Within rVV10, trigonal VTe2 (space group P-3m1, trigonal) (remark: without LO-TO splitting) is found to have a top zone-centre optical mode of 248 cm^-1.

CsCl-type RuSi (sheared by +2.25% between the [110] and [001] axes) was studied in r2SCAN meta-GGA (remark: without LO-TO splitting), where its top zone-centre optical mode equals 264 cm^-1.

trigonal Si2MoVN4 (space group P3m1, trigonal) was studied in MACE-MPA-0 (machine-learned potential) (remark: without LO-TO splitting), where its top zone-centre optical mode equals 722 cm^-1.

Within r2SCAN meta-GGA, monoclinic Sr2PbO4 (space group P21/m, monoclinic) (remark: without LO-TO splitting) is found to have a top zone-centre optical mode of 644 cm^-1.

Within PET-OMat-S (machine-learned potential), tetragonal W2P (space group I4/mcm, tetragonal) (same cell size and shape as W2B) (remark: without LO-TO splitting) is found to have a top zone-centre optical mode of 515 cm^-1.

Within DFT (PBEsol), rhombohedral AlGaN2 (space group R3m, rhombohedral) (+1.6% biaxial strain parallel to (0001), zero out-of-plane strain) (remark: without LO-TO splitting) is found to have a top zone-centre optical mode of 755 cm^-1.

Within r2SCAN meta-GGA, hexagonal GdCuO2 (space group P63/mmc, hexagonal) (-3% (0001) biaxial strain) (remark: without LO-TO splitting) is found to have a top zone-centre optical mode of 730 cm^-1.

Measurements on AlN (F-43m) find a highest zone-centre phonon of 646 cm⁻¹ (film, infrared spectroscopic ellipsometry). Within r2SCAN meta-GGA, cubic AlN (space group Fm-3m, cubic) (-3.6% (001) biaxial strain) (remark: without LO-TO splitting) is found to have a top zone-centre optical mode of 619 cm^-1.

FrCsAgGaCl6 (space group F-43m) was studied in PET-MAD-S 1.6 (machine-learned potential) (remark: without LO-TO splitting), where its top zone-centre optical mode equals 272 cm^-1.

monoclinic Cd4Se3Te (space group Cm, monoclinic) was studied in Stillinger-Weber (force field) (remark: without LO-TO splitting), where its top zone-centre optical mode equals 250 cm^-1.

As measured, H4NF (P63mc) has a highest zone-centre phonon of 2876 cm⁻¹ (powder, Raman spectroscopy). H4NF-III was studied in DFT (PBEsol) (remark: without LO-TO splitting), where its top zone-centre optical mode equals 2998 cm^-1.

Within r2SCAN meta-GGA, InAl6Sb3As4 (space group C2/m) (at 8 GPa) (remark: without LO-TO splitting) is found to have a top zone-centre optical mode of 309 cm^-1.

Within DFT (PBEsol), monoclinic Cu2B2S3Se (space group C2, monoclinic) (+2% biaxial strain parallel to (001), zero out-of-plane strain) (remark: without LO-TO splitting) is found to have a top zone-centre optical mode of 614 cm^-1.

Within SevenNet-0+D3(BJ) (machine-learned potential), monoclinic HfZrS4 (space group P2/m, monoclinic) (ε = -3% along [010], all other strain components zero) (remark: without LO-TO splitting) is found to have a top zone-centre optical mode of 348 cm^-1.

Within DFT (PBEsol), trigonal SnGe4Si (space group P3m1, trigonal) (remark: without LO-TO splitting) is found to have a top zone-centre optical mode of 379 cm^-1.

tetragonal Na2GeN2 (space group I4/mmm, tetragonal) (-0.75% (100) biaxial strain) was studied in HSE06 hybrid DFT (remark: without LO-TO splitting), where its top zone-centre optical mode equals 1004 cm^-1.

Sr2Cd2SiGe (space group P4mm) (on the lattice of Sr2Mg2SiGe) was studied in HSE06 hybrid DFT (remark: without LO-TO splitting), where its top zone-centre optical mode equals 227 cm^-1.

Within rVV10, tetragonal Ba2MnO2Cl2 (space group I4/mmm, tetragonal) (same cell size and shape as Sr2MnO2Cl2) (remark: without LO-TO splitting) is found to have a top zone-centre optical mode of 469 cm^-1.

Within DFT (PBEsol), orthorhombic ScGaAl2N4 (space group Cmmm, orthorhombic) (12 GPa) (remark: without LO-TO splitting) is found to have a top zone-centre optical mode of 778 cm^-1.

orthorhombic YPb2 (space group Cmcm, orthorhombic) (-0.75% (100) biaxial strain) was studied in PET-MAD-S 1.6 (machine-learned potential) (remark: without LO-TO splitting), where its top zone-centre optical mode equals 146 cm^-1.

monoclinic CsInI2 (space group C2/c, monoclinic) was studied in DFT (PBEsol) (remark: without LO-TO splitting), where its top zone-centre optical mode equals 81 cm^-1.

orthorhombic Cu2GeSe3 (space group Imm2) (+1% biaxial strain in the (001) plane, other dimensions held) was studied in r2SCAN meta-GGA (remark: without LO-TO splitting), where its top zone-centre optical mode equals 262 cm^-1.

Within HSE06 hybrid DFT, tetragonal Sc2RuPt (space group P4/mmm, tetragonal) (remark: without LO-TO splitting) is found to have a top zone-centre optical mode of 351 cm^-1.

hexagonal Sc3AlO (space group P63/mmc, hexagonal) was studied in MACE-MPA-0 (machine-learned potential) (remark: without LO-TO splitting), where its top zone-centre optical mode equals 607 cm^-1.

tetragonal Al3BN2P2 (space group P-4m2, tetragonal) was studied in DFT (PBEsol) (remark: without LO-TO splitting), where its top zone-centre optical mode equals 717 cm^-1.

Within HISS, PtAl4 (space group R-3m) (remark: without LO-TO splitting) is found to have a top zone-centre optical mode of 391 cm^-1.

Within PET-MAD-S 1.6 (machine-learned potential), KLiGeF6 (space group P312) (remark: without LO-TO splitting) is found to have a top zone-centre optical mode of 606 cm^-1.

Within PET-MAD-S 1.6+D3(BJ) (machine-learned potential), tetragonal FrGaO2 (space group I-42d, tetragonal) (same cell size and shape as FrInO2) (remark: doubtful; without LO-TO splitting) is found to have a top zone-centre optical mode of 696 cm^-1.

Within optPBE-vdW, ScAg2Si2 (space group I4/mmm) (remark: without LO-TO splitting) is found to have a top zone-centre optical mode of 510 cm^-1.

Within rVV10, rhombohedral Sn2BiSbTe5 (space group R3m, rhombohedral) (remark: without LO-TO splitting) is found to have a top zone-centre optical mode of 148 cm^-1.

Within rVV10, HfPt2S2Se4 (space group P3m1) (remark: without LO-TO splitting) is found to have a top zone-centre optical mode of 299 cm^-1.

In experiments on SnO2 (rutile, P42/mnm), the highest zone-centre phonon is 779.2 cm⁻¹ (powder, Raman). Within HSE06+D3(BJ), trigonal SnO2 (space group P-3m1, trigonal) (remark: without LO-TO splitting) is found to have a top zone-centre optical mode of 541 cm^-1.